First-principles data

Fe2OF4 [I4/mmm] was studied in r²SCAN+U fit to orders, Monte Carlo, where its Néel point from a spin-model fit to magnetic orders equals 515 K.
Within HSE06 hybrid DFT, RbNa2BN2 [I4/mmm] is found to have a computed direct gap Eg^dir of 3.69 eV.
Within HSE06 hybrid DFT, Y2ZrO5 [P21/m] is found to have a computed band-gap energy of 5.75 eV.
Within HSE06 hybrid DFT, SrP3 [C2/m] is found to have a computed band-gap energy of 0.96 eV.
Within r2SCAN meta-GGA, hollandite KIr4O8 [C2/m] is found to have a mean atomic volume of 12.5 Å^3/atom. Measurements on KIr4O8 (I4/m) find a volume of 12.23 Å³/atom (110 K, diffraction).
cubic double perovskite Cs2BiInCl6 was studied in r2SCAN meta-GGA, where its net magnetization equals 0.00 μB/atom.
Within r²SCANh, cubic BaSnO3 [Pm-3m] is found to have a net magnetization of 0.00 μB/atom.
Fe2CrO4 [Imma] was studied in HSE06 hybrid DFT, where its Eg^HSE06 equals 1.48 eV.